Zr3MoRh2 (P4/mmm, no. 123) was studied in PBEsol, where its bulk resistivity at room temperature equals 24.8 μΩ cm.

Within PBEsol, rocksalt lead sulfide (biaxial ε∥ = +1%, (111) plane) is found to have a cell volume per atom of 25.9 Å³/atom. When unstrained PbS (Fm-3m) is measured, the volume is 25.98 Å³/atom (200 K, diffraction).

ordered CdS0.2Se0.6Te0.2 (R3m, no. 160) (pressure: 2 GPa) was studied in WC, where its cell volume per atom equals 27.8 Å³/atom.

Within r²SCAN, Hf5Zn (P-62m, no. 189) is found to have a ΔHf of 0.01 eV per atom.

Within AM05, HfSiGe2O8 (P2/m, no. 10) is found to have a CBM effective mass of 0.41 m0.

BaSc2HfO6 (R3) was studied in PBEsol, where its ε(0) equals 18.7.

Within r²SCAN, Au3Li (P4/mmm) (remark: without LO-TO splitting) is found to have a highest optical phonon frequency at Γ of 369 cm-1.

Within SevenNet-l3i5 (machine-learned potential), Y3Cu2Al (P4/mmm, no. 123) (remark: without LO-TO splitting) is found to have a highest optical phonon frequency at Γ of 249 cm-1.

SrPtO3 (Cmcm, no. 63) was studied in GAM, where its incompressibility equals 130 GPa.

Within B1WC, Rb2H2S (C2/c, no. 15) is found to have a calculated smallest valence-to-conduction band gap at the same k-point of 4.507 eV.

Within PET-MAD-S 1.6+D3(BJ) (machine-learned potential), Ba2SrCa3As6 (R32, no. 155) is found to have a cell volume per atom of 29.9 Å³/atom.

C2BiO3 (C2/m) (-2.4% biaxial strain in the (100) plane) was studied in LDA, where its calculated smallest valence-to-conduction band gap at the same k-point equals 2.285 eV.

Within vdW-DF2, PdMn8 (I4/mmm, no. 139) is found to have a calculated energy band gap of 0.00 eV.

Cu2SiS3 (Cmc21, no. 36) was studied in HSE06, where its maximum distance from Si to its first-shell neighbors equals 2.243 Å.

Nb2Mn (I4/mmm, no. 139) was studied in r²SCAN, where its softest optical mode frequency at q = 0 (negative if unstable) equals 184.2 cm-1.

AgH3N3C3O3Cl (R3m) was studied in HSE06, where its calculated smallest valence-to-conduction band gap at the same k-point equals 5.691 eV.

Within PET-MAD-S 1.6 (machine-learned potential), LuNi2B2C (I4/mmm) (+1.5% uniaxial strain along [001], other dimensions held) is found to have an energy relative to the unstrained structure of 2.120 meV atom⁻¹ and a uniaxial tensile stress (negative in compression) of 4.292 GPa.

Co4Zn (I4/m) (at 8 GPa) was studied in PET-OMat-S (machine-learned potential), where its cell volume per atom equals 10.8 Å³/atom.

Within LDA, H3OI (R3m, no. 160) (remark: doubtful: it relaxed to a cell whose proportions differ from the given one's by over 8%) is found to have a ΔHf of -0.97 eV per atom.

Within PBEsol, AgLaPt (P4/nmm) (on the lattice of MgLaPt) is found to have a bulk resistivity × MFP, c direction of 16.13 10⁻¹⁶ Ω m².

Within r²SCAN, Be4Si3CN8 (C2, no. 5) is found to have a CBM effective mass of 0.60 m0.

Within r²SCAN, ordered Cs0.2K0.8H (C2/m, no. 12) (biaxial ε∥ = -1%, (001) plane) is found to have a softest optical mode frequency at q = 0 (negative if unstable) of 45.80 cm-1, a direction-averaged optical dielectric constant of 2.681 and a directionally averaged long-wavelength refractive index of 1.637.

Within TM, CaMn2As2 (P-3m1, no. 164) (biaxial ε∥ = +2%, (0001) plane) (remark: not the ground state) is found to have a cell volume per atom of 19.2 Å³/atom.

Within vdW-DF-cx, ZnSi (R-3m, no. 166) (at the lattice parameters of ZnAl) is found to have an electronic density of states near the Fermi level (within about 0.2 eV) of 0.389 states/eV per atom.

Ba4CaSe5 (R-3m) (on the lattice of Ba4CaTe5) was studied in MACE-MPA-0 (machine-learned potential), where its softest optical mode frequency at q = 0 (negative if unstable) equals -26.24 cm-1.

ordered Sn0.25Si0.75 (P3m1, no. 156) (pressure: 1 GPa) was studied in PET-OMAD-S (machine-learned potential), where its cell volume per atom equals 22.9 Å³/atom.

hexagonal gallium phosphide (biaxial ε∥ = +1.5%, (11-20) plane) was studied in r²SCAN, where its softest optical mode frequency at q = 0 (negative if unstable) equals 85.46 cm-1, its average κL at 300 K equals 94.42 W/mK, its κ_lat ⊥ c at 300 K equals 97.57 W/mK, its κph ∥ c at 300 K equals 88.11 W/mK and its isotopically pure lattice thermal conductivity κ_pure at 300 K, averaged over x, y and z equals 102.6 W/mK. Measurements on unstrained GaP (F-43m) find a thermal conductivity of 77 W/(m K) (300 K, handbook value). Measurements on unstrained GaP (zincblende, F-43m) find a thermal conductivity of 110 W/(m K) (298 K).

Al4SeS3Cl4 (P1, no. 1) was studied in rVV10, where its incompressibility equals 19 GPa.

Within r²SCAN, Zr2TiNb6 (Fmmm, no. 69) (pressure: 6 GPa) is found to have a softest optical mode frequency at q = 0 (negative if unstable) of 95.84 cm-1.

Within r²SCAN, ordered CaHg0.5Zn1.5O3 (P3m1, no. 156) (remark: without LO-TO splitting) is found to have a highest optical phonon frequency at Γ of 611 cm-1.

InGaAlN3 (P63mc, no. 186) was studied in PBEsol, where its softest optical mode frequency at q = 0 (negative if unstable) equals 54.65 cm-1.

Within PET-OMat-S (machine-learned potential), Hf2PdSi2 (Immm, no. 71) (pressure: 4.5 GPa) is found to have a softest optical mode frequency at q = 0 (negative if unstable) of 96.44 cm-1.